{"compound": "2H-CuScO2", "measured": "CuScO2 (3-layer polytype, R-3m): optical gap = 3.88 eV (powder, UV-vis absorption spectra)", "method": "r²SCAN", "computed bandgap [eV]": 2.63}
{"compound": "Hf4CN3", "space_group": "#12", "method": "DFT-LDA", "computed bandgap [eV]": 0.00}
{"compound": "Al2SeS", "system": "sheet, two layers, turned 180°, Se over S", "method": "PBE+D3(BJ)", "computed bandgap [eV]": 1.79}
{"compound": "Li2AgSb", "space_group": "#216", "method": "GGA-PBEsol", "computed bandgap [eV]": 0.22}
{"compound": "CuInI4", "space_group": "#156", "method": "HSEsol", "computed bandgap [eV]": 0.00}
{"compound": "SnMgSi2N4", "space_group": "Cm", "method": "GLLB-SC", "computed bandgap [eV]": 2.38}
{"compound": "SnSe2", "system": "two-dimensional structure, bilayer, parallel stacking, Se above subsurface Se", "method": "HSE06@PBE", "computed bandgap [eV]": 1.35}
{"compound": "Pb2Si2CGe3", "space_group": "#25", "method": "GGA-PBE", "computed bandgap [eV]": 0.00}
{"compound": "AlGaAs2", "space_group": "P3m1", "system": "4 + 4 superlattice", "method": "HSE06@PBE", "computed bandgap [eV]": 1.54}
{"compound": "ordered GaSe0.5S0.5", "system": "two-dimensional structure, 2L, parallel, top-layer S over bottom-layer Ga", "method": "PBE+D3(BJ)", "computed bandgap [eV]": 1.72}
{"compound": "WSTe", "system": "two-dimensional structure", "method": "r2SCAN+D3(BJ)", "computed bandgap [eV]": 1.35}
{"compound": "ordered In0.75Ga0.25P", "space_group": "#160", "measured": "In0.75Ga0.25P (P63mc): band gap = 1.6 eV (nanostructure, 10 K, photoluminescence assigned to band-to-band emission)", "method": "HSE", "computed bandgap [eV]": 1.41}
{"compound": "Bi2SSe2", "system": "two-dimensional structure", "method": "HSE06+D3(BJ)", "computed bandgap [eV]": 1.55}
{"compound": "InAlO3", "space_group": "#8", "method": "r²SCAN", "computed bandgap [eV]": 2.39}
{"compound": "ordered Ba0.5Sr0.5Zr0.5Ti0.5O3", "space_group": "#6", "system": "SL with (m, n) = (1, 1)", "method": "LAK", "computed bandgap [eV]": 3.03}
{"compound": "MnP-type PdGe", "method": "MS2", "computed bandgap [eV]": 0.00}